First-principles data

We ran PBE+D3(BJ) on Sr3Co2O5Cl2 in I4/mmm (+1.5% uniaxial strain along [110]) and found that its density of states within about 0.4 eV of the Fermi level is 0.587 states/eV per atom, its spin polarisation near the Fermi level is -67.48 %, its energy relative to the unstrained cell is 1.455 meV/atom and its uniaxial stress, positive in tension is 1.635 GPa. When Mo6AlGa in Pm-3 is calculated with DFT-PBE, the volume is 15 Å³/atom. When SrAu5 in P6/mmm (-0.75% uniaxial strain along [0001]) is calculated with DFT (LDA) (remark: without LO-TO splitting), the highest zone-center phonon frequency is 207 cm-1. In the lab, unstrained BP (zinc blende, F-43m) shows a highest zone-centre phonon of 794 cm⁻¹ (300 K, Raman scattering). When c-BP (uniaxial strain ε = -3% along [110]) is calculated with CHGNet 0.3.0 (machine-learned potential) (remark: without LO-TO splitting), the highest zone-center phonon frequency is 598 cm-1. We ran mBJ on Rb₂PbGeO₄ in C2, #5 (constrained to the Cs₂PbGeO₄ lattice) (remark: doubtful) and found that its mean electron effective mass is 2.12 m_e. When ordered In₀.₅Al₀.₅N in P3m1, #156 is calculated with DFT (LDA) (remark: doubtful: it includes the strain energy of another functional's geometry), the formation energy is -0.9 eV/atom. When FePb₂TaO₆ (iron lead tantalum oxide) in Fm3̄m, #225 is calculated with DFT-PBE (remark: not the ground state), the formation energy is -1.7 eV/atom. When unstrained YTaO4 (C2/c) is measured, the optical gap is 5.0 eV (single crystal, absorption edge from Tauc plots of polarized transmittance). When YTaO₄ (yttrium tantalum oxide) in I4̄m2, #119 (+2.4% (001) biaxial strain) is calculated with r²SCAN+rVV10, the calculated smallest direct gap is 3.380 eV. When cubic perovskite PbTiO₃ (initial space group: Pm-3m) is calculated with PBEsol0, the calculated smallest direct gap is 3.398 eV. When NaInF4 in R-3m is calculated with PET-MAD-S 1.6 (machine-learned potential), the bulk modulus is 69 GPa. When Mg₃FeB₈ (magnesium iron boride) in Cmmm, #65 is calculated with DFT-r2SCAN, the net magnetic moment is 0.2 μB/atom. We ran AM05 on Ti3Nb3C4Si2 in P3m1 and found that its formation energy is -0.8 eV/atom. In experiments on GaP0.5As0.5 (alloy, F-43m), the smallest direct gap is 2.04 eV (polycrystal, 1e+17 carriers per cm³, 300 K, electroreflectance). We ran r²SCAN+D3(BJ) on ordered GaP₀.₅As₀.₅ in P3m1, #156 (-1% (101̄0) biaxial strain) and found that its calculated smallest direct gap is 1.208 eV. Measurements on MnB2 (P6/mmm) find a density of 5.34 g/cm³ (hexagonal, theoretical density) and a = 3.009, c = 3.037 Å (hexagonal). When MnB₂ (manganese boride) in P6/mmm, #191 is calculated with DFT-PBEsol (remark: not the ground state), the density is 5.730 g/cm³, the mean distance to the nearest neighbour is 1.894 Å, the lattice constant a is 2.976 Å, the lattice constant c is 2.893 Å and the mean distance from the Mn site to its 12 nearest neighbours is 2.246 Å. We ran optB88-vdW on 1T-TaSe₂ (-4.5% (0001) biaxial strain) (remark: without LO-TO splitting) and found that its highest zone-center phonon frequency is 274 cm-1. In experiments on unstrained BiSbO4 (C2/c), the static permittivity is 19.3 (powder, microwave dielectric measurement). We ran DFT-PBEsol on kyawthuite (BiSbO₄) (+2% biaxial (001) strain at constant perpendicular cell length) and found that its static dielectric constant is 22. When FeCu₃Co₄Mn₄Ni₄ in I4mm, #107 is calculated with DFT-PBE, the lattice constant a is 5.766 Å, the lattice constant c is 11.13 Å, the density is 8.410 g/cm³, the mean distance to the nearest neighbour is 2.446 Å, the shortest distance from Co to its first shell of neighbours is 2.417 Å and the longest distance from Co to its first shell of neighbours is 2.931 Å. When HfTa₃NbC₅ (hafnium tantalum niobium carbide) in Imm2, #44 (+0.75% (001) biaxial strain) is calculated with DFT-PBE, the density of states within about 0.2 eV of the Fermi level is 0.291 states/eV per atom, the energy relative to the unstrained cell is 2.528 meV/atom and the mean in-plane stress, positive in tension is 4.738 GPa. When NaBiSe₂ (sodium bismuth selenide) in R3̄m, #166 is calculated with PBE0@PBE, the calculated band gap is 2.3 eV. As measured, ZrFe2 (Fd-3m) has a saturation moment per atom of 1.04 μB (cubic Laves, polycrystal, 4.2 K, saturation magnetization). We ran DFT-PBEsol on cubic Laves phase ZrFe₂ and found that its net magnetic moment is 1.0 μB/atom. In the lab, Ru (hexagonal, P63/mmc) shows a bulk modulus of 321 GPa. We ran DFT-PBE on Ru in Fm3̄m, #225 and found that its bulk modulus is 309 GPa. We ran PET-OMAD-S (machine-learned potential) on Pb₂HfSnO₆ (lead hafnium tin oxide) in Pmm2, #25 (uniaxial strain ε = -0.8% along [100]) and found that its energy relative to the unstrained cell is 0.599 meV/atom and its uniaxial stress, positive in tension is -1.711 GPa. We ran PBE+U on InFeF6 in P42nm and found that its lattice constant a is 5.076 Å and its lattice constant c is 9.239 Å. When zinc-blende CdS in F4̄3m, #216 (uniaxial strain ε = -1% along [111]) is calculated with AM05, the energy relative to the unstrained cell is 0.513 meV/atom and the uniaxial stress, positive in tension is -0.651 GPa. We ran PET-OMat-S (machine-learned potential) on ordered ZnS₀.₅Se₀.₅ in P3m1, #156 (uniaxial strain ε = -0.75% along [112̄0]) and found that its lowest optical phonon at the zone centre (negative if imaginary) is 61.93 cm⁻¹. We ran SevenNet-0 (machine-learned potential) on CoAgCu₆ intermetallic in P4/mmm, #123 and found that its elastic constant C44 is 52.13 GPa, its Poisson's ratio (Hill average) is 0.374, its longitudinal speed of sound in a polycrystal is 4.364 km/s, its transverse speed of sound in a polycrystal is 1.957 km/s and its elastic Debye temperature is 282.8 K. When Sn3SeTe2 in P-3m1 (+1.2% biaxial strain in the (0001) plane) is calculated with DFT-PBEsol, the lattice constant a is 4.417 Å, the lattice constant c is 10.54 Å, the density is 6.434 g/cm³, the mean distance to the nearest neighbour is 3.075 Å, the shortest distance from Te to its first shell of neighbours is 3.144 Å and the longest distance from Te to its first shell of neighbours is 3.145 Å. We ran DFT-PBE on Pb₃WS₆ (lead tungsten sulfide) in Fm3̄m, #225 and found that its density is 6.289 g/cm³, its mean distance to the nearest neighbour is 2.643 Å, its lattice constant a is 10.18 Å and its mean distance from the Pb site to its first shell of neighbours is 3.428 Å. When Sr2HfMnO6 in P4/mmm (-3% uniaxial strain along [001]) is calculated with PBE+U (remark: not the ground state; doubtful), the density of states within about 0.2 eV of the Fermi level is 0.249 states/eV per atom and the spin polarisation near the Fermi level is 25.53 %. We ran DFT (LDA) on SbB₃N₄ in Pmm2, #25 and found that its density of states within about 0.2 eV of the Fermi level is 0.216 states/eV per atom. We ran DFT-PBE on Ba₂MnNiO₆ (barium manganese nickel oxide) in P4/mmm, #123 (uniaxially strained by +1% along [110], zero transverse strain) and found that its net magnetic moment is 0.4 μB/atom. We ran DFT-PBE on HfSiC₂ in P6₃mc, #186 (constrained to the TiSiC₂ lattice) (remark: without LO-TO splitting) and found that its highest zone-center phonon frequency is 930 cm-1.